Computed values

[PBEsol] Al3PAsSb (space group Cm, no. 8), +4.5% biaxial strain parallel to (001), zero out-of-plane strain (remark: without LO-TO splitting): highest optical phonon frequency at Γ = 369 cm^-1
[PBEsol] ordered Sc0.5Al0.5N (space group C2/m, no. 12): ε(0) = 40.5
[PET-OMat-S (machine-learned potential)] CoPt2PdSi4 (space group Pm, no. 6), (100) plane strained biaxially by +2%: elastic strain energy = 8.513 meV per atom, avg. in-plane stress (+ = tension) = 4.750 GPa
[GW (G₀W₀@PBEsol)] wurtzite GaP (space group P63mc), +0.75% biaxial strain in the (0001) plane: computed minimum direct band gap = 1.854 eV; vs lab value: GaP (P63mc): band gap = 2.19 eV (nanostructure, film, 10 K, photoluminescence excitation)
[r2SCAN] AgCo3 (space group Pmmm): magnetic moment = 1.41 μ_B/atom
[PBEsol] SnGe3O8 (space group C2/m), +1% biaxial strain in the (001) plane: computed bandgap energy = 0.67 eV
[MACE-MPA-0 (machine-learned potential)] LuBiTi2O6 (space group P4/mmm, no. 123) (remark: without LO-TO splitting): highest optical phonon frequency at Γ = 640 cm^-1
[PET-OMat-S (machine-learned potential)] AuCu5Sn6 (space group C2/m), -3% biaxial strain in the (010) plane: elastic strain energy = 9.409 meV per atom, avg. in-plane stress (+ = tension) = -2.612 GPa
[PET-OMat-S (machine-learned potential)] ordered W0.5Mo0.5Te2, sheet, isotropic in-plane strain of -0.8% (remark: without LO-TO splitting): highest optical phonon frequency at Γ = 282 cm^-1
[PBE] rutile VO2 (space group P42/mnm) (remark: doubtful): largest on-site spin moment = 0.838 Bohr magnetons
[LDA] NiAl4 (space group C2/m, no. 12), external pressure of 15 GPa: near-Fermi-level density of states (DOS, window half-width ≈ 0.2 eV) = 0.340 states/eV per atom
[PBE] ordered Ba0.5Sr0.5PbO3 (space group Cmmm, no. 65): volume = 15.9 Å^3/atom
[PBEsol] double perovskite caesium silver indium bromide (space group Fm-3m, no. 225), external pressure of 1.5 GPa (remark: without LO-TO splitting): highest optical phonon frequency at Γ = 189 cm^-1
[r2SCAN] Mg2STe (space group R3m): bulk elastic modulus = 46 GPa
[PET-MAD-S 1.6+D3(BJ) (machine-learned potential)] CdI2, sheet, -0.8% biaxial strain in its plane: elastic strain energy = 0.741 meV per atom, mean normal membrane stress (tension positive) = -0.292 N/m
[LDA] In3Ga2AlP6 (space group Cm, no. 8): direction-averaged hole mass mh (harmonic mean) = 0.195 m_e
[GFN1-xTB (tight binding)] Bi6Te5Se (space group P3m1, no. 156): bulk elastic modulus = 73 GPa
[Stillinger-Weber (force field)] ordered Hg0.625Zn0.375S0.125Se0.875 (space group R3m, no. 160): elastic stiffness c44 = 18.39 GPa
[LDA] SnMgSSe (space group P-6m2), at 4 GPa: near-Fermi-level density of states (DOS, window half-width ≈ 0.2 eV) = 0.325 states/eV per atom
[rev-vdW-DF2] ordered Mo0.25W0.75S1.5Se0.5 (space group Cm, no. 8), -1.6% uniaxial strain parallel to [001]: direction-averaged hole mass mh (harmonic mean) = 0.724 m_e
[PET-OMat-S (machine-learned potential)] ordered W0.375Mo0.625N (space group P3m1, no. 156), (0001) plane strained biaxially by +3%: elastic strain energy = 27.87 meV per atom, avg. in-plane stress (+ = tension) = 14.01 GPa
[LAK] Na2PtO6 (space group R-3, no. 148) (remark: doubtful): direction-averaged hole mass mh (harmonic mean) = 2.401 m_e
[GW (G₀W₀@LDA)] rock-salt NaBr (space group Fm-3m), at 3 GPa: computed minimum direct band gap = 6.890 eV; vs lab value: NaBr (rock-salt, Fm-3m) at ambient pressure: band gap = 7.5 eV (approximate)
[PBEsol] CuAlCr4S8 (space group F-43m, no. 216), +1.5% biaxial strain parallel to (001), zero out-of-plane strain: largest on-site spin moment = 3.079 Bohr magnetons; vs lab value: unstrained CuAlCr4S8 (F-43m): ordered moment = 2.2 μB (for Cr, 2 K, powder neutron diffraction)